Computed values

formula & space group & case & theory & result & observed \\
\hline
RuNiGe₂ & P2₁, monoclinic & +3% (010) biaxial strain & SevenNet-0 (machine-learned potential) & V/N 14.1 Å^3/atom & - \\
ordered In₂S₁.₅Se₁.₅ & R32, rhombohedral & - & r²SCAN & bulk modulus 74 GPa & - \\
CaZn₂Sb₂ & P-3m1, trigonal & +1.5% (0001) biaxial strain & DFT-LDA & unit-cell edge length a 4.435 Å; c-axis length 7.161 Å; D_calc 5.641 g/cc; average nearest-neighbour interatomic distance 2.766 Å; minimum distance from Zn to its nearest neighbors 2.670 Å; longest Zn–X distance (X = first-shell neighbor) 2.736 Å & unstrained CaZn2Sb2 (trigonal CaAl2Si2 type, P-3m1): a = 4.434, c = 7.449 Å (173 K, single crystal x-ray diffraction) \\
NbWSe₃S & - & 2D sheet, biaxially strained in plane by +1.6% & GGA-PBE & density of states within about 0.2 eV of the Fermi energy 0.542 states/eV per atom & - \\